{"compound": "GeMgTa(100) surface", "space_group": "P4/nmm, No. 129", "system": "11.9 Å thick film", "method": "hybrid DFT (HSE06)", "mean density of states in a window of roughly ±0.2 eV centred on EF [states/eV per atom]": 0.426}
{"compound": "ordered MgS0.2Se0.8(010) surface", "space_group": "Immm, No. 71", "system": "5.4 Å thick film", "method": "r2SCAN+D3(BJ)", "electron affinity [eV]": 2.66}
{"compound": "rock-salt CdS", "space_group": "Fm-3m", "method": "DFT (LDA)", "mean atomic volume [Å³ per atom]": 19.2, "experimental value": "CdS (F-43m): volume 24.81 Å³/atom (diffraction)"}
{"compound": "YPt2Cu", "space_group": "I4/mmm", "system": "Ta substituting for Y, 1 in 8", "method": "DFT (r2SCAN)", "mean density of states in a window of roughly ±0.4 eV centred on EF [states/eV per atom]": 0.326}
{"compound": "B2CuRh5Sc2", "space_group": "P4/mbm, No. 127", "method": "DFT (r2SCAN)", "a [Å]": 9.216, "c-axis lattice parameter [Å]": 3.047, "experimental value": "a = 9.267, c = 3.029 Å (298 K)"}
{"compound": "FeAsSe", "space_group": "P21/c", "system": "(010) surface, 11.6 Å film", "method": "DFT (r2SCAN)", "specific surface energy [J/m2]": 1.14}
{"compound": "Bi3InSe6(110) surface", "space_group": "Cmc2_1, No. 36", "system": "8.9 Å thick film", "method": "hybrid DFT (HSE06)", "calculated Eg (direct) [eV]": 2.202}
{"compound": "B3InN4(11-20) surface", "space_group": "P3m1, No. 156", "system": "6.9 Å thick film", "method": "WC", "calculated Eg (direct) [eV]": 0.431}
{"compound": "TeO3", "space_group": "C2/m", "system": "sheet, 2 layers", "method": "optB88-vdW", "ionization potential (IP) [eV]": 9.40}
{"compound": "Ga2La5Sn", "space_group": "I4/mcm, No. 140", "system": "neutral gallium-on-lanthanum antisite (Ga_La) (6-fold site), relative to the pure elements, supercell of 32 atoms", "method": "SG4", "remark": "doubtful: it includes the strain energy of another functional's geometry", "formation energy [eV]": 0.25}
{"compound": "Ca2MgNi2O6", "space_group": "Amm2, No. 38", "method": "BEEF-vdW", "remark": "doubtful: it includes the strain energy of another functional's geometry", "E_mix (ref. Ca3Ni2O6 and Mg3Ni2O6, both I4/mmm) [meV/atom]": 2.389}
{"compound": "STi", "space_group": "P6_3/mmc, No. 194", "system": "substitutional boron impurity at the sulfur site (B_S), 1 out of 18", "method": "DFT (r2SCAN)", "energy of substitution [eV]": 2.81}